At the r²SCAN level, Zr2N2S (P-3m1) (+2.4% biaxial strain in the (11-20) plane) shows a volume of 15.0 Å³/atom. Experimentally, unstrained Zr2N2S (P-3m1) has a volume of 14.43 Å³/atom (diffraction).

According to LDA, HfSSe (P3m1, #156) has a calculated smallest direct gap of 1.488 eV.

According to HSE06@PBE, In8TeSSe6 (R3m, #160) (biaxial ε∥ = -3%, (0001) plane) has a calculated smallest direct gap of 1.500 eV.

According to PBE, Hf4Al2CN (P-3m1, #164) (biaxial ε∥ = -1.6%, (0001) plane) has a volume of 16.0 Å³/atom.

At the r²SCAN level, Nb3RuCN2 (I4mm) (at 6 GPa) shows a volume of 11.5 Å³/atom.

According to rev-vdW-DF2, orthorhombic GeTe has a formation energy of -0.09 eV/atom. When GeTe (R3m) is measured, the formation enthalpy is -32.64 kJ/mol (298 K).

According to PBE, Al4P2AsSb (Cm, #8) (uniaxial strain ∥ [010]: -3%) has a hole mass (harmonic mean over directions) of 0.253 m_e, an energy relative to the unstrained cell of 7.375 meV/atom and a uniaxial stress, positive in tension of -3.347 GPa.

At the PBE level, orthorhombic ZnSnN2 (Pna2_1, #33) shows a volume of 13.8 Å³/atom.

According to rev-vdW-DF2, Ge8S2Se5Te (Pm, #6) (uniaxial strain ∥ [100]: -1%) has a volume of 23.5 Å³/atom.

At the r²SCAN level, α-AgSbS2 (C2/c) (+0.75% uniaxial strain along [001]) shows a hole mass (harmonic mean over directions) of 1.019 m_e, an energy relative to the unstrained cell of 0.134 meV/atom and a uniaxial stress, positive in tension of 0.256 GPa.

At the r²SCAN level, a two-dimensional structure of GaS shows a calculated band gap of 2.81 eV.

At the HSE06@PBE level, CuAu-ordered GaAlN2 (biaxial ε∥ = -1.5%, (110) plane) shows a calculated band gap of 4.03 eV.